Calculated properties

spinel zinc thioaluminate was studied in LDA, where its effective mass of electrons equals 0.40 m_0.
Within GGA-PBEsol, B3 aluminum antimonide ([001]–[110] shear strain: +3.6%) (remark: doubtful) is found to have an effective mass of electrons of 0.16 m_0. In experiments on unstrained AlSb (F-43m), the electron mass is 0.3 m_e (mean value).
Within GGA-PBEsol, CaMg2Bi2 (P-3m1) is found to have an effective mass of electrons of 0.04 m_0.
Within SCAN, GaBP2 (P3m1) (+2.4% biaxial strain in the (0001) plane) is found to have an effective mass of electrons of 0.32 m_0.
Within LDA, tetragonal ordered Ga₀.₇₅Al₀.₂₅As (I4̄2m) is found to have an effective mass of electrons of 0.05 m_0.
cubic carbon (C) (Fd3̄m) was studied in PBE+D4, where its effective mass of electrons equals 0.40 m_0. As measured, C (Fd-3m) has an electron mass of 0.386 m_e (diamond, single crystal, conductivity, time-resolved cyclotron resonance).
matlockite-type SrFCl was studied in GLLB-SC, where its effective mass of electrons equals 0.57 m_0.
Within GGA-PBEsol, MgO (Fm-3m) (at 3 GPa) is found to have an effective mass of electrons of 0.35 m_0.
cubic boron nitride (biaxially strained by +2% in the (111) plane, cell otherwise fixed) was studied in GGA-PBEsol, where its effective mass of electrons equals 0.38 m_0.
Within GGA-PBEsol, rhombohedral NaSbN₂ (R3̄m) is found to have an effective mass of electrons of 0.19 m_0.
BAlPSb (P3m1) was studied in GGA-PBE, where its effective mass of electrons equals 0.27 m_0.
Within GGA-PBE, tetragonal PTO (P4mm) (remark: doubtful: it relaxed to a cell whose proportions differ from the given one's by over 8%) is found to have an effective mass of electrons of 1.03 m_0.
Within GGA-PBEsol, Ruddlesden-Popper barium orthostannate (I4/mmm) (at a pressure of 4.5 GPa) is found to have an effective mass of electrons of 0.39 m_0.
Within LDA, rock-salt AgCl (Fm-3m) is found to have an effective mass of electrons of 0.25 m_0. Experimentally, it has an electron mass of 0.302 m_e.
Within GGA-PBE, zinc-blende ZnSe (biaxially strained by +2.25% in the (001) plane, cell otherwise fixed) is found to have an effective mass of electrons of 0.09 m_0. Measurements on unstrained ZnSe (cubic, F-43m) find an electron mass of 0.16 m_e.
Within PBEsol+D3(BJ), trigonal GaAl₂P₂As (P3m1) (under biaxial strain of +2% in the (0001) plane) is found to have an effective mass of electrons of 0.33 m_0.